DFT results

beta-Ge3N4 (P63/m), +2.4% shear strain between [1-100] and [11-20] by CAM-B3LYP → theoretical band gap 6.95 eV
Al3GaBAs5 (R3m) by GFN1-xTB (tight binding) → volume 20.4 Å³ per atom
1T-NbSe2 (P-3m1), at 4 GPa by HSE06+D3(BJ) → volume 18.8 Å³ per atom; vs expt.: NbSe2 (P-6m2) at ambient pressure: volume = 21.56 Å³/atom (diffraction)
Ti2CSi (Pmc21) by PET-MAD-S 1.6 (machine-learned potential) → lowest optical phonon at the zone centre (negative if imaginary) 218.2 cm⁻¹
Hg5S3Te2 (I-4m2) by PBEsol → formation energy -0.15 eV per atom
TaCu (Pnma) by r2SCAN → formation energy 0.18 eV per atom
Ga4SeS3 (Cm) by r²SCAN+D3(BJ) → theoretical smallest direct gap 1.869 eV
TaCoCuAl intermetallic (Pmm2) by WC → volume 13.5 Å³ per atom
Ta3In intermetallic (P4/mmm), +0.8% uniaxial deformation along [001] by SCAN → density of states within about 0.2 eV of the Fermi level 0.538 states/eV per atom, mean Fermi velocity 3.841 10⁵ m/s
barium zirconium arsenide (BaZrAs2) (P63/mmc) by PBEsol → bulk modulus 69 GPa
4H-Ge, +3.6% (11-20) biaxial strain by optPBE-vdW → lowest optical phonon at the zone centre (negative if imaginary) 46.16 cm⁻¹
Mo2Al intermetallic (P-3m1) by LDA → formation energy -0.15 eV per atom
cubic Al3Ti by LDA → volume 14.9 Å³ per atom
LiTaPtCd intermetallic (F-43m) by PBEsol (remark: doubtful) → mean electronic relative permittivity 22.40, long-wavelength refractive index (mean over directions) 4.733
VCu3S2Te2 (Cmm2) by PBEsol → lowest optical phonon at the zone centre (negative if imaginary) 69.40 cm⁻¹
Al2NP (Cm) by PBEsol → elastic Debye temperature 661.1 K
indium telluride (In3Te4) (R-3m), +0.5% (0001) biaxial strain by HSE06+D3(BJ) → density of states within about 0.2 eV of the Fermi level 0.175 states/eV per atom, energy relative to the unstrained cell 0.402 meV/atom, mean in-plane stress, positive in tension 0.454 GPa
ScPdAgZn (F-43m) by PBEsol → elastic Debye temperature 245.9 K
scheelite-type CaMoO4 (I41/a), -1.5% uniaxial strain along [110] by r2SCAN → energy relative to the unstrained cell 1.072 meV/atom, uniaxial stress, positive in tension -1.778 GPa
WMoPt2Al4 intermetallic (Pmmm) by AM05 → formation energy -0.36 eV per atom
sodium titanium tungsten nitride (Na2TiWN4) (I-4) by MACE-MPA-0 (machine-learned potential) → bulk modulus 53 GPa
nickel aluminum silicide (Ni2AlSi2) (P-3m1) by PBEsol (remark: without LO-TO splitting) → highest zone-center phonon 411 cm⁻¹
Ti3IrRhIn3 intermetallic (P-6) by LDA → volume 16.8 Å³ per atom
RbAsS2 (Cc) by r2SCAN → volume 32.3 Å³ per atom
MgLi2GeSe2S2 (C2) by r2SCAN → formation energy -1.13 eV per atom
HgLi2SiS3Te (Cm) by r²SCAN+D3(BJ)-ATM → electron effective mass 0.23 electron masses
KReCl6 (R-3) by r²SCAN+SOC → theoretical band gap 0.00 eV
NbPt2Al3 intermetallic (P4/mmm) by PBEsol → elastic constant C33 232.8 GPa, elastic constant C44 92.34 GPa, Drude plasma energy (mean over directions) 4.075 eV, Drude plasma energy (in the basal plane) 3.970 eV, Drude plasma energy (along c) 4.277 eV, resistivity times mean free path, ρλ (mean over directions) 15.70 10⁻¹⁶ Ω m²
Ga4In2AuAgLa2 (C2), +1.6% (001) biaxial strain by HSE06 → theoretical band gap 0.00 eV
lead cadmium mercury selenide (PbCd2Hg2Se5) (I-4m2) by PBEsol (remark: doubtful: the gap is so narrow that the bands may be inverted) → hole mass (harmonic mean over directions) 0.117 m_e
RbK2LaBr6 (R3), +1% biaxial strain in the (0001) plane by r2SCAN → lowest optical phonon at the zone centre (negative if imaginary) 37.19 cm⁻¹, mean electronic relative permittivity 2.542, long-wavelength refractive index (mean over directions) 1.595, birefringence (extraordinary less ordinary index) -0.005
strontium mercury iodide (Sr2HgI4) (R-3m) by rVV10 → elastic constant C13 9.30 GPa, elastic constant C33 16.11 GPa, elastic constant C44 6.88 GPa, Poisson's ratio (Hill average) 0.296